Compound, Space group, Case, Functional, Remark, Result, observed
orthorhombic SiS₂, -, "Sn_Si, 1 in 16", r2SCAN+D3(BJ), -, unit-cell parameter a 5.517 Å; unit cell dimension b 9.597 Å; unit-cell edge length c 5.578 Å; mean dopant–neighbour distance over the 4 closest atoms 2.383 Å; lattice volume change on a per-atom basis 1.423 %, -
IrPtAl₂(110), P4/mmm, 8.2 Å film, GGA-PBE, -, work function 5.0 eV, -
ordered Ga₀.₅Al₀.₅As₀.₅Sb₀.₅, P3m1, -, GGA-PBE, -, B0 53 GPa, -
SrAl2Si2, P-3m1, -, r²SCAN, -, calculated E_gap 0.0 eV, -
CaF2, Fm-3m, "neutral Ca vacancy, 24-atom cell", optB88-vdW, -, total spin magnetic moment of the cell 2 μ_B; maximum spin magnetic moment on a single atom 0.192 μ_B, -
zinc blende InAs, -, -, PET-MAD-S 1.6 (machine-learned potential), -, atomic volume 28 Å³/atom, volume 27.79 Å³/atom (diffraction)
InGaS2, P63mc, -, r2SCAN+D4, -, atomic volume 24 Å³/atom, -
ordered Si₀.₅Ge₀.₅(112̄0), R3̄m, "3.9 Å film, hydrogen-capped", GGA-PBEsol, -, z_max − z_min of the non-H nuclei in the slab 1.962 Å; shortest distance between non-H atoms 2.344 Å, -
Cd5S3Se2, Cm, "neutral Se vacancy (site 2 of 2), 30-atom cell", PBEsol+D3(BJ), -, calculated width of the largest electronic gap close to EF 1.137 eV; calculated occupied-unoccupied gap 1.137 eV, -
malayaite (CaSnSiO₅), -, -, HSE06@PBE, -, calculated width of the largest electronic gap close to EF 5.279 eV; calculated occupied-unoccupied gap 5.279 eV, -
ordered SnS₁.₅Se₀.₅, Pm, "2D sheet, 3 layers", PBEsol+D3(BJ), doubtful: it includes the strain energy of another functional's geometry, energy of cleavage 0.6 J m-2, -
NbC, F-43m, "(110) surface, 10.2 Å film", DFT-LDA, -, density of states within about 0.2 eV of the Fermi energy 0.498 states/eV per atom, -
Ta₃BrCl₇, -, 2D sheet, DFT-LDA, doubtful: it includes the strain energy of another functional's geometry, mixing energy relative to isostructural Ta₃Br₈ and Ta₃Cl₈ sheets 0.314 meV/atom, -
YCuAsP, P4/nmm, -, GGA-PBEsol, -, E_f -1.0 eV/atom, -
MoNiSi, F4̄3m, -, r²SCAN, -, density of states within about 0.4 eV of the Fermi energy 0.585 states/eV per atom; spin polarisation of the electronic states near the Fermi level 43.27 %; maximum spin magnetic moment on a single atom 1.417 μ_B, -
AlTaCSi(112̄0), R3m, 6.1 Å film, AM05, doubtful: it includes the strain energy of another functional's geometry, surface formation energy 2.2 J m-2, -
NbMoC₂, Pmm2, "neutral v_C (next to 4 Mo and 2 Nb), 32-atom cell", r²SCAN, -, density of states within about 0.4 eV of the Fermi energy 0.515 states/eV per atom, -
rock salt ZrC, -, "Ta_Zr, 1 in 16", DFT-LDA, -, density of states within about 0.4 eV of the Fermi energy 0.173 states/eV per atom, -
KSn2AsBr2, P-6m2, "(11-20) surface, 8.3 Å film", HSE, -, electron affinity 3.3 eV, -
LaYO₃(112̄0), P3m1, 7.6 Å film, BLYP, -, electron affinity 1.2 eV, -
rock-salt SrO, Fm-3m, "(001) surface, 10.4 Å film", GGA-PBEsol, doubtful: it includes the strain energy of another functional's geometry, surface formation energy 0.6 J m-2, -
NbTiS₄, P6̄m2, "neutral v_S (next to 3 Ti), 24-atom cell, from the pure elements", r2SCAN+D3(BJ), "doubtful: the cells may differ in a second way, such as a distortion that only some of them made, so their differences needn't come from the stated change", E_f 1.3 eV, -
C, -, "Li_C in a sheet, 3.12% Li", HSE, -, calculated width of the largest electronic gap close to EF 0.699 eV; calculated occupied-unoccupied gap 0.699 eV; total spin magnetic moment of the cell 3 μ_B; maximum spin magnetic moment on a single atom 0.464 μ_B, -
RbNa3, Fm-3m, -, rSCAN, -, density of states within about 0.4 eV of the Fermi energy 0.555 states/eV per atom, -